Formula, Space group, Case, Functional, Remark, Result, experiment
BaRu2P2, "Fmmm, No. 69", -, AM05, -, DOS within ~0.4 eV of EF 0.349 states/eV per atom, -
LaY2Au2Zn, "I4mm, No. 107", -, vdW-DF-C09, -, DOS within ~0.4 eV of EF 0.801 states/eV per atom, -
Pd4Pt2Ge3, "Amm2, No. 38", -, r2SCAN meta-GGA, -, DOS within ~0.4 eV of EF 0.225 states/eV per atom; highest Gamma-point phonon wavenumber of the calculated cell 243.6 cm^-1, -
IrPt3Sn8, "Pm-3m, No. 221", -, r2SCAN meta-GGA, doubtful, DOS within ~0.4 eV of EF 0.333 states/eV per atom; excess enthalpy over a mechanical mixture of Fm-3m PtSn2 and Fm-3m IrSn2 -20.59 meV atom⁻¹, -
PtMn, P4/mmm, +2.25% biaxial strain in the (110) plane, SCAN, -, DOS within ~0.4 eV of EF 0.356 states/eV per atom; maximum spin magnetic moment on a single atom 4.052 Bohr magnetons, "unstrained PtMn (P4/mmm): ordered moment = 4.3 μB (powder, for Mn, 295 K, neutron diffraction)"
K3Ga3S3Te2Se, "P31m, No. 157", -, r2SCAN meta-GGA, -, DOS within ~0.4 eV of EF 0.784 states/eV per atom, -
In2Ga3Ge, "Pm, No. 6", -, HISS, -, DOS within ~0.4 eV of EF 0.356 states/eV per atom, -
BaIn3Bi, "Fmm2, No. 42", -, HSE06 hybrid DFT, -, DOS within ~0.4 eV of EF 0.378 states/eV per atom, -
Co5Al, "Amm2, No. 38", -, r2SCAN meta-GGA, -, DOS within ~0.4 eV of EF 0.800 states/eV per atom; spin polarisation near the Fermi level -63.81 %; maximum spin magnetic moment on a single atom 1.827 Bohr magnetons, -
MnAl12, Im-3, -, r2SCAN meta-GGA, -, DOS within ~0.4 eV of EF 0.266 states/eV per atom, -
Y3LuZn2In2, "P-4m2, No. 115", -, r2SCAN meta-GGA, -, DOS within ~0.4 eV of EF 0.600 states/eV per atom; G_Hill 35.88 GPa; E_Hill 91.15 GPa; highest Gamma-point phonon wavenumber of the calculated cell 190.3 cm^-1; excess enthalpy over a mechanical mixture of Fm-3m Y2ZnIn and Fm-3m Lu2ZnIn 2.425 meV atom⁻¹; Poisson's ratio (Voigt–Reuss–Hill average) 0.270, -
VZr2Se2S4, "C2/m, No. 12", -, r²SCAN+D3(BJ), -, DOS within ~0.4 eV of EF 0.322 states/eV per atom; spin polarisation near the Fermi level 74.60 %; highest Gamma-point phonon wavenumber of the calculated cell 327.3 cm^-1; maximum spin magnetic moment on a single atom 1.171 Bohr magnetons, -
Zr4PtNi, "P4/mmm, No. 123", -, HISS, -, DOS within ~0.4 eV of EF 0.509 states/eV per atom, -
YAlGe, "P2_1/m, No. 11", -, N12, -, DOS within ~0.4 eV of EF 0.295 states/eV per atom, -
AuAsS, Pnma, -, HSE06 hybrid DFT, -, DOS within ~0.4 eV of EF 0.112 states/eV per atom, -
BaInGe, "Pnma, No. 62", -, GAM, -, DOS within ~0.4 eV of EF 0.429 states/eV per atom, -
YMnRuGe2, F222, -, DFT (PBEsol), -, DOS within ~0.4 eV of EF 0.462 states/eV per atom; spin polarisation near the Fermi level -5.49 %; maximum spin magnetic moment on a single atom 2.697 Bohr magnetons, -
ScPd2Zn3, "P4mm, No. 99", -, HSE03, -, DOS within ~0.4 eV of EF 0.349 states/eV per atom, -
GdSc4, "I4/mmm, No. 139", -, r2SCAN meta-GGA, -, DOS within ~0.4 eV of EF 1.646 states/eV per atom; maximum spin magnetic moment on a single atom 7.403 Bohr magnetons, -
ZrCuGaSn, "P-1, No. 2", -, DFT-LDA, -, DOS within ~0.4 eV of EF 0.361 states/eV per atom, -
Ti4NbWAl6, "C2/m, No. 12", -, HSE06 hybrid DFT, -, DOS within ~0.4 eV of EF 0.497 states/eV per atom, -
MnIn4, "Im-3m, No. 229", -, TPSS, -, DOS within ~0.4 eV of EF 0.402 states/eV per atom; maximum spin magnetic moment on a single atom 2.421 Bohr magnetons, -
MoTeS4, "P2/m, No. 10", -, vdW-DF-cx, -, DOS within ~0.4 eV of EF 0.530 states/eV per atom; spin polarisation near the Fermi level 8.18 %; maximum spin magnetic moment on a single atom 1.222 Bohr magnetons, -
TiSi4TaC6, "P3m1, No. 156", +2.4% biaxial strain in the (10-10) plane, DFT-LDA, "doubtful: the average over energy may be far from the value at the Fermi level itself, and can even change the other way", DOS within ~0.4 eV of EF 0.193 states/eV per atom, -
Hf2Pt2Se7Te, "Pm, No. 6", -, SG4, -, DOS within ~0.4 eV of EF 0.214 states/eV per atom, -
Ta4V3, "P6/mmm, No. 191", -, v2-sregTM, -, DOS within ~0.4 eV of EF 1.024 states/eV per atom, -
Hf2ZrTi3Al6, C2/m, -, r2SCAN meta-GGA, -, DOS within ~0.4 eV of EF 0.745 states/eV per atom; highest Gamma-point phonon wavenumber of the calculated cell 321.1 cm^-1; excess enthalpy over a mechanical mixture of P4/mmm HfTiAl2 and P4/mmm ZrTiAl2 0.220 meV atom⁻¹, -
GaAl3As4, P2/m, -, DFT (PBEsol), -, DOS within ~0.4 eV of EF 0.317 states/eV per atom, -
MgYScPt2, "F222, No. 22", -, HSE12s, -, DOS within ~0.4 eV of EF 0.552 states/eV per atom, -
MgZrNi2, Immm, -, rev-vdW-DF2, -, DOS within ~0.4 eV of EF 0.750 states/eV per atom, -
Fe2CoPd, C2/m, -, DFT (PBEsol), -, DOS within ~0.4 eV of EF 0.968 states/eV per atom; spin polarisation near the Fermi level -49.08 %; highest Gamma-point phonon wavenumber of the calculated cell 310.8 cm^-1; maximum spin magnetic moment on a single atom 2.718 Bohr magnetons, -
TaAsO, "P2_1/c, No. 14", -, DFT (PBEsol), -, DOS within ~0.4 eV of EF 0.417 states/eV per atom, -